formula, space group, method, result, experiment
ordered GaSb0.75As0.25, "I-42m, No. 121", HSE06 hybrid DFT, calculated smallest direct gap 0.88 eV, "GaSb0.75As0.25 (alloy, F-43m): band gap = 0.68 eV (polycrystal, 300 K, optical)"
silicon sesquitelluride, "P6_122, No. 178", HSE06 hybrid DFT, calculated smallest direct gap 2.70 eV; crystallographic density Dx 3.80 g/cm³; decomposition energy ΔEd (compound minus competing phases) -37 meV per atom, "Si2Te3 (hexagonal, P-31c): band gap = 1.89 eV, density = 4.5 g/cm³"
PbO2, Pnma, HSE06 hybrid DFT, calculated smallest direct gap 0.83 eV; crystallographic density Dx 10.08 g/cm³; decomposition energy ΔEd (compound minus competing phases) 99 meV per atom, PbO2 (P42/mnm): density = 9640 kg/m³ (298 K)
Rb2TiAs2, "Ibam, No. 72", HSE06 hybrid DFT, calculated smallest direct gap 0.92 eV, -
Rb2Co2PtTe6, "P-31m, No. 162", r2SCAN meta-GGA, calculated smallest direct gap 0.57 eV, -
RbKHfTaON3, "Pbca, No. 61", HSE06 hybrid DFT, calculated smallest direct gap 3.30 eV, -
Ga2Al3SeI8Br, "P1, No. 1", HSE06 hybrid DFT, calculated smallest direct gap 4.11 eV, -
LiCu2TaTe4, "P-42m, No. 111", HSE06 hybrid DFT, calculated smallest direct gap 2.12 eV; calculated band gap including spin-orbit coupling 1.73 eV; crystallographic density Dx 5.72 g/cm³; decomposition energy ΔEd (compound minus competing phases) 18 meV per atom, -
Cu2SiTe3, "Pnma, No. 62", HSE06 hybrid DFT, calculated smallest direct gap 1.20 eV, -
CsAuSi2Cl6, "Pa-3, No. 205", r2SCAN meta-GGA, calculated smallest direct gap 3.60 eV, -
BaY2ZnTe5, "I4/mcm, No. 140", HSE06 hybrid DFT, calculated smallest direct gap 0.57 eV, -
germanium(II) sulfide, "Cmcm, No. 63", rev-vdW-DF2, calculated smallest direct gap 0.94 eV, "GeS (Pnma): smallest direct gap = 1.7 eV (single crystal, 20 K, photoreflectance)"
BeGa2ThN4, P3121, HSE06 hybrid DFT, calculated smallest direct gap 2.49 eV, -
BaCeAs2, "R-3m, No. 166", HSE06 hybrid DFT, calculated smallest direct gap 1.19 eV, -
BaCu2O4, "Cmmm, No. 65", HSE06 hybrid DFT, calculated smallest direct gap 3.10 eV; crystallographic density Dx 4.95 g/cm³; decomposition energy ΔEd (compound minus competing phases) -16 meV per atom, -
PdAu2SiSe4, Ibam, HSE06 hybrid DFT, calculated smallest direct gap 1.42 eV, -